Simulation summary

## ordered Mg<sub>0.5</sub>Cd<sub>0.5</sub>GeP<sub>2</sub> in I-4, #82
LDA results
theoretical VBM–CBM gap: 1.3 eV

## Sn3S2Te in P-3m1, on the lattice of Pb3S2Te
HSE06 results
theoretical VBM–CBM gap: 0.2 eV

## Zn<sub>3</sub>In<sub>2</sub>O<sub>6</sub> in R3m, #160, ε<sub>biax</sub> = +3% in the (0001) plane, all other strains zero
r2SCAN results
theoretical VBM–CBM gap: 1.0 eV
measured: unstrained Zn3In2O6 (lamellar, wurtzite-type ZnO slabs interspersed with InO3 lamella, R-3m): band gap 2.6 eV

## CdPb<sub>2</sub>SeTe<sub>2</sub> in I-4m2, #119
PBEsol results
theoretical VBM–CBM gap: 0.9 eV

## As<sub>2</sub>SSe<sub>2</sub> in R-3m, #166, (0001) biaxial strain, ε = +1.5%
B1WC results
theoretical VBM–CBM gap: 0.9 eV
measured: unstrained As2SSe2 (amorphous): optical gap 1.94 eV

## monoclinic In<sub>2</sub>Ge<sub>2</sub>O<sub>7</sub>, (001) biaxial strain, ε = +1%
vdW-DF results
theoretical VBM–CBM gap: 1.2 eV
measured: unstrained In2Ge2O7 (C2/m): band gap 4.43 eV

## PbZrO<sub>3</sub> in R-3, #148
HSE06 results
remark: doubtful: it relaxed to a cell whose proportions differ from the given one's by over 8%
theoretical VBM–CBM gap: 4.1 eV

## alpha-PbO2-type GeO<sub>2</sub>
WC results
theoretical VBM–CBM gap: 2.0 eV
measured: GeO2 (amorphous): optical gap 5.6 eV (absorption edge, fused glass)

## TiTa<sub>2</sub>W in C2, #5
HSE06 results
theoretical VBM–CBM gap: 0.0 eV

## c-In<sub>2</sub>O<sub>3</sub>, (001) biaxial strain, ε = +2.4%
TASK results
theoretical VBM–CBM gap: 2.4 eV
measured: unstrained In2O3 (cubic bixbyite, Ia-3): band gap 2.9 eV

## ordered Ga<sub>0.2</sub>Al<sub>0.8</sub>P in R3m, #160, cell parameters taken from GaAl<sub>4</sub>As<sub>5</sub>
HSE06 results
theoretical VBM–CBM gap: 2.4 eV

## Ti<sub>2</sub>TaNi in P4/mmm, #123, cell parameters taken from Ti<sub>2</sub>MoNi
HSE06 results
theoretical VBM–CBM gap: 0.0 eV

## BaRhGa in P4/nmm, on the lattice of SrRhGa
PBEsol+SOC results
theoretical VBM–CBM gap: 0.0 eV

## In<sub>2</sub>Au<sub>4</sub>SbBi in Fmmm, #69
r2SCAN results
theoretical VBM–CBM gap: 0.0 eV

## K2ScSbTe3S in Pm
HSE06 results
theoretical VBM–CBM gap: 1.9 eV

## ordered IrAsSe<sub>0.75</sub>S<sub>0.25</sub> in R3, #146
SCAN+rVV10 results
theoretical VBM–CBM gap: 1.5 eV

## Ca<sub>3</sub>SnSe<sub>4</sub> in Cmmm, #65
LDA (VWN) results
theoretical VBM–CBM gap: 1.7 eV

## HfZr2Rh in P4/mmm
PBEsol results
theoretical VBM–CBM gap: 0.0 eV

## K2ThBr6 in P-31m, uniaxial ε_[11-20] = +2%, ε_⊥ = 0
HSE06+D3(BJ) results
remark: doubtful: the k-points may have missed a band edge, or a crossing of bands
theoretical VBM–CBM gap: 5.6 eV

## Ga2PAs in P3m1
HSE06 results
theoretical VBM–CBM gap: 1.6 eV
measured: Ga2PAs (alloy, F-43m): band gap 2.0 eV (300 K)

## CuAuSn8 in C222
optPBE-vdW results
theoretical VBM–CBM gap: 0.0 eV

## CdMnS<sub>2</sub> in Pmm2, #25
GW (G₀W₀@HSE06) results
remark: not the ground state
theoretical VBM–CBM gap: 2.0 eV
measured: Mn0.5Cd0.5S (alloy): optical gap 2.24 eV (powder, direct-gap plot, (αhν)^2, diffuse reflectance Tauc plot)

## spinel CdAl2O4 in Fd-3m, +3% shear strain between [110] and [001]
DD-PBE0 results
theoretical VBM–CBM gap: 5.5 eV

## In<sub>5</sub>GaP<sub>4</sub>Sb<sub>2</sub> in C222, #21, ε_[010] = -0.5%, uniaxial
PBEsol results
theoretical VBM–CBM gap: 0.0 eV